{"compound": "rhombohedral TaMoC₂", "space_group": "R3m, No. 160", "method": "HSE06", "volume [Å³/atom]": 10.7}
{"compound": "cubic PdCu₂", "space_group": "Fd3̄m, No. 227", "method": "r2SCAN", "volume [Å³/atom]": 12.6}
{"compound": "In5Ga2P7", "space_group": "I-4m2", "method": "PBEsol", "volume [Å³/atom]": 23.8}
{"compound": "orthorhombic ordered Ge₀.₇₅Si₀.₂₅", "space_group": "Pmma, No. 51", "method": "r2SCAN+SOC", "volume [Å³/atom]": 22.0}
{"compound": "rocksalt ZrS", "observed": "ZrS (P4/nmm): volume 19.88 Å³/atom (diffraction)", "method": "r2SCAN", "volume [Å³/atom]": 17.8}
{"compound": "trigonal ordered In₀.₇₅Al₀.₂₅As₀.₅Sb₀.₅", "space_group": "P3m1, No. 156", "system": "pressurized to 4 GPa", "method": "GAM", "volume [Å³/atom]": 30.1}
{"compound": "triclinic AgAlSnTe₃S", "space_group": "P1, No. 1", "method": "PBEsol", "volume [Å³/atom]": 30.0}
{"compound": "monoclinic ordered In₁.₅Ga₀.₅S₂Te", "space_group": "Cm, No. 8", "method": "HISS", "volume [Å³/atom]": 29.5}
{"compound": "monoclinic Ta₄NbW", "space_group": "C2/m, No. 12", "method": "PET-MAD-S 1.6 (machine-learned potential)", "volume [Å³/atom]": 17.7}
{"compound": "Ca6Mg3AgAu2", "space_group": "Cmmm", "method": "HSE06", "volume [Å³/atom]": 28.1}
{"compound": "tetragonal Cs₂HfBr₅I", "space_group": "I4mm, No. 107", "system": "uniaxial [110] strain of +2%", "method": "PET-OMat-S (machine-learned potential)", "volume [Å³/atom]": 41.5}
{"compound": "Ti3MoGa2", "space_group": "P2/m", "method": "SevenNet-0 (machine-learned potential)", "volume [Å³/atom]": 16.0}
{"compound": "tetragonal ErFe₂Si₂", "space_group": "I4/mmm, No. 139", "system": "(001)-plane biaxial strain: +1%", "method": "r2SCAN", "remark": "doubtful: the cell isn't fully relaxed", "volume [Å³/atom]": 14.9}
{"compound": "HfZrTi2Si2", "space_group": "Cm", "method": "PBEsol", "volume [Å³/atom]": 16.9}
{"compound": "cubic NiAl₂", "space_group": "Fm3̄m, No. 225", "method": "EAM (force field)", "volume [Å³/atom]": 14.9}
{"compound": "In2AlBSb4", "space_group": "P-42m", "method": "r2SCAN", "volume [Å³/atom]": 28.9}
{"compound": "L10 NbIr", "system": "(110)-plane biaxial strain: -1.6%", "observed": "unstrained NbIr (P4/mmm): volume 15.67 Å³/atom (diffraction)", "method": "PBEsol", "volume [Å³/atom]": 15.4}
{"compound": "LiNbO3-type MgTiO₃", "system": "(101̄0)-plane biaxial strain: +1%", "observed": "unstrained MgTiO3 (R-3): volume 10.25 Å³/atom (diffraction)", "method": "LDA", "volume [Å³/atom]": 10.1}
{"compound": "YRuCu", "space_group": "Imma", "system": "+2% biaxial strain in the (001) plane", "method": "PET-OMat-S (machine-learned potential)", "volume [Å³/atom]": 17.5}
{"compound": "trigonal AlPbO₃", "space_group": "P3̄1m, No. 162", "system": "uniaxial [112̄0] strain of -0.5%", "method": "HSE06", "volume [Å³/atom]": 14.7}
{"compound": "rhombohedral Sr₂NBr", "space_group": "R3̄m, No. 166", "observed": "volume 24.37 Å³/atom (diffraction)", "method": "rev-vdW-DF2", "volume [Å³/atom]": 24.7}
{"compound": "Ba2AlAu", "space_group": "P3m1", "method": "PBEsol", "volume [Å³/atom]": 38.9}
{"compound": "cubic HfTaNbIr", "space_group": "F4̄3m, No. 216", "method": "r2SCAN", "volume [Å³/atom]": 17.3}
{"compound": "orthorhombic Al₃PSb₂", "space_group": "Imm2, No. 44", "system": "(001)-plane biaxial strain: +1.5%", "method": "PET-OMat-S (machine-learned potential)", "volume [Å³/atom]": 27.1}